δ-AuSn [P63/mmc, no. 194] | r²SCAN | bulk resistivity at room temperature 12.0 uOhm cm [measured: resistivity 11.1 μΩ cm (298 K)]
ScSi3 [Cmcm] | r²SCAN | bulk resistivity at room temperature 19.0 uOhm cm
GaAl2C [P63/mmc] | r²SCAN | bulk resistivity at room temperature 19.0 uOhm cm
LaCo2As2 [I4/mmm] | PBEsol | bulk resistivity at room temperature 30.0 uOhm cm
L21 Ag2InY | r²SCAN | bulk resistivity at room temperature 21.0 uOhm cm
DyOsB2 [Pnma] | r²SCAN | bulk resistivity at room temperature 160.0 uOhm cm
InLi2 [Cmcm, no. 63] | r²SCAN | bulk resistivity at room temperature 15.0 uOhm cm
Sb2Te [Cmcm, no. 63] | PBEsol with spin–orbit coupling | bulk resistivity at room temperature 21.0 uOhm cm
MoTa4W [P4/mmm, no. 123] | PBEsol with spin–orbit coupling | bulk resistivity at room temperature 12.0 uOhm cm
C2NiSc [P4/nmm, no. 129] | r²SCAN | bulk resistivity at room temperature 32.0 uOhm cm
C15 Fe2Gd | PBEsol | bulk resistivity at room temperature 29.0 uOhm cm
MnRhAs [P-62m] | PBEsol | bulk resistivity at room temperature 160.0 uOhm cm
AlAsHf4 [I422, no. 97] | PBEsol with spin–orbit coupling | bulk resistivity at room temperature 33.0 uOhm cm
Ca2Ge3Pt [P6/mmm, no. 191] | r²SCAN | bulk resistivity at room temperature 33.0 uOhm cm
ScTe2 [Immm, no. 71] | PBEsol with spin–orbit coupling | bulk resistivity at room temperature 35.0 uOhm cm
IrLaRh [Imma, no. 74] | r²SCAN | bulk resistivity at room temperature 38.0 uOhm cm
CaGa [Cmcm, no. 63] | r²SCAN | bulk resistivity at room temperature 43.0 uOhm cm
AuHf2 [I4/mmm, no. 139] | r²SCAN | bulk resistivity at room temperature 21.0 uOhm cm
D019 Al3Ti | r²SCAN | bulk resistivity at room temperature 23.0 uOhm cm [measured: Al3Ti (phase not stated): resistivity 16.5 μΩ cm (fused sample)]
AlB2Fe2 [Cmmm, no. 65] | PBEsol | bulk resistivity at room temperature 32.0 uOhm cm [measured: resistivity 230 μΩ cm (polycrystal, 295 K)]
BNi6P2 [P-62m, no. 189] | r²SCAN | bulk resistivity at room temperature 12.0 uOhm cm
FeGeSc [P-62m, no. 189] | PBEsol | bulk resistivity at room temperature 370.0 uOhm cm
IrSn2 [Fm-3m, no. 225] | r²SCAN | bulk resistivity at room temperature 15.0 uOhm cm
NbSiAs [P4/nmm] | r²SCAN | bulk resistivity at room temperature 41.0 uOhm cm [measured: resistivity 410 μΩ cm (300 K)]
La2RhN3 [Immm] | r²SCAN | bulk resistivity at room temperature 18.0 uOhm cm
B2Rh6Sn5 [P-62m, no. 189] | r²SCAN | bulk resistivity at room temperature 20.0 uOhm cm
CsCl-type CdLu | r²SCAN | bulk resistivity at room temperature 15.0 uOhm cm
InNSc2 [P63/mmc, no. 194] | r²SCAN | bulk resistivity at room temperature 22.0 uOhm cm
AsNiSe [P213, no. 198] | r²SCAN | bulk resistivity at room temperature 23.0 uOhm cm
CaRu2As2 [I4/mmm] | r²SCAN | bulk resistivity at room temperature 22.0 uOhm cm
Ru7W [P-6m2, no. 187] | r²SCAN | bulk resistivity at room temperature 14.0 uOhm cm
Sc2SiTe [R-3m, no. 166] | PBEsol with spin–orbit coupling | bulk resistivity at room temperature 19.0 uOhm cm